Cd6ZrO8 [Fm-3m, no. 225] was studied in HSE06, where its calculated smallest direct gap equals 1.581 eV and its hole mass (harmonic mean over directions) equals 0.804 m_e.
Within r²SCAN, Ge3C [R3m] is found to have a calculated band gap of 0.0 eV.
Mg3BN3 [P4/mmm, no. 123] (applied [110]–[001] shear of +3.6%) was studied in PBE0, where its calculated smallest direct gap equals 2.272 eV.
Within AM05, Sc2Se2Te [Immm, no. 71] (+1% (100) biaxial strain) is found to have a volume of 27 Å³/atom.
Within r²SCAN, rock salt BaTe [Fm-3m, no. 225] (-0.75% (001) biaxial strain) is found to have a lowest optical phonon at the zone centre (negative if imaginary) of 91.25 cm⁻¹, a mean lattice thermal conductivity at 300 K of 9.072 W/(m K), a lattice thermal conductivity across the c axis at 300 K of 9.498 W/(m K), a lattice thermal conductivity along the c axis at 300 K of 8.219 W/(m K) and a mean lattice thermal conductivity at 300 K with a single isotope of each element of 9.393 W/(m K).
YMn2Ga2C [P4/mmm, no. 123] (-2% uniaxial deformation along [100]) was studied in r²SCAN, where its lowest optical phonon at the zone centre (negative if imaginary) equals 142.7 cm⁻¹.
LaAgMg5 [P4/mmm, no. 123] was studied in r²SCAN (remark: doubtful), where its volume equals 26 Å³/atom.
MnCo3 [Pm-3m, no. 221] was studied in LDA, where its density of states within about 0.2 eV of the Fermi level equals 1.357 states/eV per atom, its mean Fermi velocity equals 2.909 10⁵ m/s, its spin polarisation near the Fermi level equals 38.64 % and its largest spin moment on one atom equals 1.733 μB. Measurements on Co0.75Mn0.25 (alloy, Fm-3m) find an ordered moment of 0.6 μB (for Co, average moment).